DFT results

| compound | symmetry | system | method | remark | result | experiment |
|---|---|---|---|---|---|---|
| CaTiO3 (perovskite, 8 f.u.) with Al-for-Ti substitution (×1) and interstitial H (×1) | - | most favorable arrangement found, cell and ions relaxed, space group P1, referred to pseudo-cubic axes a ≤ b ≤ c | DFT (LDA) | not checked against measurements | a-axis lattice constant 3.757 Å; lattice parameter b 3.767 Å; c 3.769 Å; volume per f.u. 53.32 Å³; average cation–anion–cation bond angle between linked octahedra 153.0 degrees; largest cell-angle deviation Δθ_max from 90° 1.4 degrees | - |
| (111) MgO/BeO superlattice in the rock-salt structure | - | 5/1 cation-layer stacking, stress-free, C2/m symmetry, apc ≤ bpc ≤ cpc | DFT (PBEsol) | not checked against measurements | a-axis lattice constant 3.932 Å; lattice parameter b 4.278 Å; c 4.319 Å; volume per f.u. 18.13 Å³; largest cell-angle deviation Δθ_max from 90° 2.3 degrees | - |
| 8-formula-unit SrTiO3 perovskite supercell with 1 Zn substituted for Sr | - | stress-free, space group Amm2, pseudocubic axes a ≤ b ≤ c | r2SCAN+rVV10 | not checked against measurements | a-axis lattice constant 3.841 Å; lattice parameter b 3.926 Å; c 3.926 Å; volume per f.u. 59.20 Å³; average cation–anion–cation bond angle between linked octahedra 165.3 degrees; largest cell-angle deviation Δθ_max from 90° 0.8 degrees | - |
| rock salt AlN with Mg on 4.17% of the cation sites and O on 4.17% of the anion sites | - | stress-free, one quasi-random Al46Mg2N46O2 cell | DFT (LDA) | not checked against measurements | a-axis lattice constant 4.020 Å | - |
| planar-constrained hexagonal h-GaN with 16.7% of the cations replaced by Zn and 8.33% by Nb | - | zero stress, one Ga36Zn8Nb4N48 special quasirandom structure (SQS) | DFT (r2SCAN) | not checked against measurements | a-axis lattice constant 3.345 Å; lattice parameter c 4.716 Å | - |
| PtLi2Sb | F-43m, cubic | - | RPBE | - | cell parameter a 6.416 Å | - |
| perovskite phase of SrTiO3 | - | (001) film clamped to the lattice of SrRuO3, space group Cc, pseudocubic axes a ≤ b | r2SCAN+rVV10 | not checked against measurements; its symmetry isn't settled | a-axis lattice constant 3.910 Å; lattice parameter b 3.910 Å; c 3.885 Å; volume per f.u. 59.38 Å³; average cation–anion–cation bond angle between linked octahedra 172.8 degrees | - |
| Y-substituted Al0.67Sc0.33N in the layered hexagonal phase, kept flat, with Y at 16.7% cation-site occupancy | - | zero stress, one Al24Sc16Y8N48 special quasirandom structure (SQS) | DFT (r2SCAN) | not checked against measurements | a-axis lattice constant 3.542 Å; lattice parameter c 4.490 Å | - |
| B2 AgMg | Pm-3m, cubic | - | DFT (r2SCAN) | - | cell parameter a 3.303 Å | a = 3.31 Å (β', powder, 295 K, slightly Ag-rich, 17.34 wt% Mg, X-ray diffraction) |
| Be-doped rock-salt MgO (5 Be replacing Mg in 16 formula units) | - | most favorable arrangement found, cell and ions relaxed, space group P1, referred to pseudo-cubic axes a ≤ b ≤ c | DFT (LDA) | not checked against measurements; the rock-salt cell is probably only metastable | a-axis lattice constant 4.103 Å; lattice parameter b 4.103 Å; c 4.150 Å; volume per f.u. 17.43 Å³; largest cell-angle deviation Δθ_max from 90° 2.1 degrees | - |
| Y-substituted GaN in the layered hexagonal phase, kept flat, with Y at 8.33% cation-site occupancy | - | epitaxially strained to the (0001) plane of the wurtzite phase at -1% biaxial strain, single Ga44Y4N48 SQS | DFT (PBEsol) | not checked against measurements | a-axis lattice constant 3.203 Å; lattice parameter c 5.294 Å | - |
| Li-Nb co-doped wurtzite GaN with 16.7% Li and 16.7% Nb on the cation sites | - | zero stress, one Ga32Li8Nb8N48 special quasirandom structure (SQS) | DFT (LDA) | not checked against measurements | a-axis lattice constant 3.229 Å; lattice parameter c 5.074 Å | - |
| Y/F co-doped CaTiO3 perovskite (1 Y replacing Ti and 1 F replacing O per 8 f.u.) | - | most favorable arrangement found, cell and ions relaxed, space group P1, referred to pseudo-cubic axes a ≤ b ≤ c | DFT (LDA) | not checked against measurements | a-axis lattice constant 3.810 Å; lattice parameter b 3.810 Å; c 3.824 Å; volume per f.u. 55.50 Å³; average cation–anion–cation bond angle between linked octahedra 149.8 degrees; largest cell-angle deviation Δθ_max from 90° 1.5 degrees | - |
| La-substituted wurtzite Al0.75Sc0.25N (16.7% cation-site substitution) | - | (0001) thin film under -2% biaxial strain, one quasirandom Al28Sc12La8N48 supercell | DFT (r2SCAN) | not checked against measurements | a-axis lattice constant 3.302 Å; lattice parameter c 5.326 Å | - |
| orthorhombic Pca2_1 ZrO2 doped with Si on 3.12% of the cation sites, with uncompensated vacancies on 3.12% of the O sites | - | zero stress, one Zr31SiO62 special quasirandom structure (SQS) | DFT (PBEsol) | not checked against measurements | a-axis lattice constant 5.252 Å; lattice constant b 5.035 Å; lattice parameter c 5.031 Å | - |
| 180° domain boundary on (10-10) in wurtzite Zn0.750Cd0.250O | - | zigzag IDB*, single disorder realization, 216 sites | r2SCAN+rVV10 | - | monodomain lattice parameter a 3.320 Å; c-axis lattice constant of the single-domain state 5.303 Å | - |
| wurtzite Ga0.75Sc0.25N with B on 8.33% of the cation sites | - | stress-free, one quasi-random Ga32Sc12B4N48 cell | hybrid DFT (HSE06) | not checked against measurements | a-axis lattice constant 3.254 Å; lattice parameter c 5.134 Å | - |
| strontium-doped ZrO2 in the polar Pca2_1 phase, Sr on 3.12% of cation sites with compensating V_O on 1.56% of O sites | - | (111) thin film under -2% biaxial strain, one quasirandom Zr31SrO63 supercell | DFT (r2SCAN) | not checked against measurements | a-axis lattice constant 5.251 Å; lattice constant b 5.042 Å; lattice parameter c 5.089 Å | - |
| polar orthorhombic (Pca21) ZrO2 with Bi on 18.8% of the cation sites and compensating vacancies on 4.69% of the O sites | - | stress-free, one quasi-random Zr26Bi6O61 cell | r2SCAN+rVV10 | not checked against measurements; a more distorted form of the stress-free polar phase is lower | a-axis lattice constant 5.363 Å; lattice constant b 5.135 Å; lattice parameter c 5.161 Å | - |
| wurtzite-structure ZnO alloyed with Mg at 25% cation-site occupancy, Mg atoms filling entire columns along c | - | Zn36Mg12O48 supercell, zero stress | DFT (PBEsol) | not checked against measurements | a-axis lattice constant 3.241 Å; lattice parameter c 5.189 Å | - |
| Gd-substituted wurtzite Al0.75Sc0.25N (8.33% cation-site substitution) | - | zero stress, one Al32Sc12Gd4N48 special quasirandom structure (SQS) | DFT (PBEsol) | not checked against measurements | a-axis lattice constant 3.291 Å; lattice parameter c 5.033 Å | - |
| inverse perovskite InSc3C | - | - | DFT (r2SCAN) | - | cell parameter a 4.543 Å | a = 4.54 Å (powder) |
| rock-salt Al0.83Sc0.17N doped with 50 at.% Ga (cation basis) | - | zero stress, one Ga24Al16Sc8N48 special quasirandom structure (SQS) | DFT (r2SCAN) | - | a-axis lattice constant 4.218 Å | - |
| wurtzite AlN with Fe on 16.7% of the cation sites | - | stress-free, one quasi-random Al40Fe8N48 cell | DFT (r2SCAN) | not checked against measurements; an electronic state is unsure | a-axis lattice constant 3.130 Å; lattice parameter c 5.014 Å | - |
| Ge-doped anatase TiO2 (4 Ge replacing Ti per 8 f.u.) | - | one SQS supercell relaxed to zero stress, P2221 symmetry, parent anatase axes, a ≤ b | DFT (LDA) | not checked against measurements | a-axis lattice constant 3.696 Å; lattice parameter b 3.696 Å; c 9.403 Å; volume per f.u. 32.11 Å³ | - |
| 180-degree domain wall lying in (010) in ferroelectric Pca21 Hf0.500Zr0.500O2 | - | no phase flip of the tetragonal pattern, polar layers coincident across the wall, a single random decoration of 216 lattice sites | r2SCAN+rVV10 | - | monodomain lattice parameter a 5.251 Å; lattice constant b (of a single domain) 5.039 Å; c-axis lattice constant of the single-domain state 5.063 Å | - |
| polar orthorhombic (Pca2_1) HfO2, Al on 12.5% of cation sites, Ti on 6.25% of cation sites, compensating O vacancies on 3.12% of O sites | - | zero stress, one Hf26Al4Ti2O62 special quasirandom structure (SQS) | DFT (PBEsol) | not checked against measurements; the polar phase is strongly distorted | a-axis lattice constant 5.208 Å; lattice constant b 4.958 Å; lattice parameter c 5.020 Å | - |
| zinc blende AlN doped with 50% In on the cation sites | - | zero stress, one Al24In24N48 special quasirandom structure (SQS) | r2SCAN+rVV10 | not checked against measurements | a-axis lattice constant 4.667 Å | - |
| anatase-type TiO2 doped with 2 Ti-site In and 2 O-site F per 8 formula units | - | lowest in energy of the arrangements tried, relaxed to σij = 0, P-421m space group, indexed on the ideal anatase cell with a ≤ b | DFT (PBEsol) | not checked against measurements | a-axis lattice constant 3.805 Å; lattice parameter b 3.805 Å; c 10.241 Å; volume per f.u. 37.07 Å³ | - |
| rutile-type TiO2–GeO2 superlattice with (110) interfaces | - | 1 and 3 cation planes in turn, stress-free, space group Pmm2, the ideal rutile cell's axes a ≤ b | DFT (PBEsol) | not checked against measurements | a-axis lattice constant 4.479 Å; lattice parameter b 4.479 Å; c 2.892 Å; volume per f.u. 29.01 Å³ | - |
| HfO2 (polar orthorhombic, No. 29) doped with Lu and Nb on 6.25% and 6.25% of the cation sites respectively | - | zero stress, one Hf28Lu2Nb2O64 special quasirandom structure (SQS) | r2SCAN+rVV10 | not checked against measurements | a-axis lattice constant 5.235 Å; lattice constant b 5.023 Å; lattice parameter c 5.049 Å | - |
| rock salt GaN with Lu on 25% of the cation sites | - | stress-free, one quasi-random Ga36Lu12N48 cell | r2SCAN+rVV10 | not checked against measurements | a-axis lattice constant 4.373 Å | - |